Calculated properties

At the PBEsol level, YPd2Sn (Fm-3m) (P = 2.5 GPa) shows a mean atomic volume of 18 A^3/atom. In experiments on YPd2Sn (Fm-3m) at ambient pressure, the volume is 18.96 Å³/atom (diffraction).
At the LDA level, Ba2ZnIn (Fm-3m) shows a mean atomic volume of 33 A^3/atom.
At the rMS-RPBEl level, Sc2CH2 (P-3m1) shows a mean atomic volume of 11 A^3/atom.
At the HSE06 level, BaCdAu2Zn (F222) shows a mean atomic volume of 25 A^3/atom.
According to PET-OMat-S (machine-learned potential), FeAlH6 (R-3) has a mean atomic volume of 7 A^3/atom.
At the r²SCAN+rVV10 level, NbRh2Al3 (P4/mmm) (biaxially strained by +1% in the (001) plane) shows a mean atomic volume of 14 A^3/atom.
According to PET-MAD-S 1.6 (machine-learned potential), TaRh (P2/m) has a mean atomic volume of 16 A^3/atom.
According to PBEsol, ordered Ge0.8Sn0.2Te (Immm) has a mean atomic volume of 27 A^3/atom.
According to Hartree-Fock, ordered AlSi0.25Ge0.75P (Cm) has a mean atomic volume of 22 A^3/atom.
According to PET-OMat-S (machine-learned potential), HfVB4 (Pmma) (superlattice period 2 + 2) has a mean atomic volume of 9 A^3/atom.
At the optB86b-vdW level, ZrPd2Zn (P6_3/mmc) shows a mean atomic volume of 17 A^3/atom.
At the r2SCAN level, Mg3GeO (Pm-3m) shows a mean atomic volume of 15 A^3/atom.
According to r2SCAN, MgAg2GeS4 (P-42m) has a mean atomic volume of 22 A^3/atom.
At the PBEsol level, RuPdP (F-43m) shows a mean atomic volume of 14 A^3/atom.
According to r²SCAN+rVV10, MnFe2In3 (Cmmm) has a mean atomic volume of 17 A^3/atom.
According to PBEsol, TaMoCN (Pmn2_1) has a mean atomic volume of 10 A^3/atom.